DFT results

| Formula | Symmetry | System | Functional | Remark | Magnetization M [Bohr magnetons per atom] | experiment |
|---|---|---|---|---|---|---|
| Fe2Co3Pt | P-3m1 | - | GGA-PBEsol | - | 1.75 | - |
| CsCuCoS2 | I-4m2 | +1.5% uniaxial strain along [001] | optB86b-vdW | - | 0.52 | - |
| FePd3Au | Cmcm | - | HSE | - | 0.88 | - |
| Rh₆CuNiAl₄ | I4/mmm, tetragonal | (001) in-plane biaxial strain of -2.4% | GGA-PBEsol | - | 0.11 | - |
| CrCoPt₂ | P4/mmm, tetragonal | ε_biax = +4.5% in the (001) plane, all other strains zero | r²SCAN | - | 1.45 | - |
| UAuSb₂ | P4/nmm, tetragonal | - | SOGGA | - | 0.00 | saturation moment per atom = 0.2 μB (1.9 K, spontaneous magnetization) |
| Ti₂MnFe | Fm3̄m, cubic | - | GGA-PBEsol | - | 0.10 | - |
| CaMgCo₂Si₂ | P3̄m1, trigonal | P = 9 GPa | vdW-DF2 | - | 0.10 | - |
| Ti₃GeO | Pm3̄m, cubic | - | HSE | - | 0.81 | - |
| manganese dihydride | I4/mmm, tetragonal | P = 15 GPa | r²SCAN | not the ground state | 0.00 | - |
| EuCuSF | P4/nmm | +2% uniaxial strain along [001], other dimensions held | GGA-PBEsol | - | 1.75 | - |
| rutile vanadium dioxide | P4₂/mnm, tetragonal | moments alternating up-down-up-down | MS-PBEl | - | 0.00 | - |
| MnFeHfGa₂ | I4̄m2, tetragonal | lattice parameters set to MnFeHfSi₂ values | HSE | doubtful: it relaxed to a cell whose proportions differ from the given one's by over 8% | 1.24 | - |
| Y₂CoMoO₆ | R3̄, rhombohedral | - | WC | not the ground state | 0.30 | - |
| PuNi5 | P6/mmm | +0.5% biaxial strain in the (0001) plane | r²SCAN | - | 1.06 | - |
| Mn₅Co₆Ga | Cmmm, orthorhombic | - | HSEsol | doubtful: the cell isn't fully relaxed | 2.40 | - |
| L21 MnCo₂Sn | - | - | HSEsol | - | 1.49 | saturation moment per atom = 1.27 μB |
| Pt₂CoAl₃ | P4/mmm, tetragonal | lattice parameters set to Rh₂CoAl₃ values | GGA-PBEsol | - | 0.09 | - |
| MnAs₂O₆ | P3̄1m, trigonal | lattice parameters set to MnSb₂O₆ values | GGA-PBEsol | - | 0.55 | - |
| CoCr₂Se₄ | C2/m, monoclinic | ε_biax = +3% in the (001) plane, all other strains zero | DFT-LDA | - | 0.97 | - |
| CrPt₁₂Zn₃ | P4/mmm, tetragonal | (001) in-plane biaxial strain of -0.5% | LDA (VWN) | - | 0.13 | - |
| MnCo | Pm-3m | +3% uniaxial strain along [001] | PBEsol+SOC | - | 2.00 | - |
| plutonium trichloride | - | freestanding sheet | PBEsol+SOC | - | 1.17 | - |
| tetracobalt nitride | Pm3̄m, cubic | uniaxial [001] strain of +2% | DFT-LDA | - | 1.18 | - |
| ReFeRhGe | F4̄3m, cubic | - | HSE | - | 1.01 | - |
| FeCo2Ir2ZnGa2 | P4mm | - | optB88-vdW | - | 0.58 | - |
| NpRh2Ge2 | I4/mmm | - | optB86b-vdW | - | 0.83 | - |
| cesium manganese bromide | P6₃/mmc, hexagonal | (0001) in-plane biaxial strain of +2% | BEEF-vdW | not the ground state | 1.00 | - |
| Fe2Pd3Pt3 | Fmmm | - | DFT-LDA | - | 0.00 | - |
| NbCo₄Pt | F4̄3m, cubic | - | HSE | - | 1.15 | - |
| infinite-layer YNiO2 | P4/mmm | - | GGA-PBEsol | doubtful | 0.04 | - |
| triiron nitride | P6̄m2, hexagonal | - | HSE | - | 1.71 | Fe3N (P6322): saturation moment per atom = 1.51 μB (average per Fe atom) |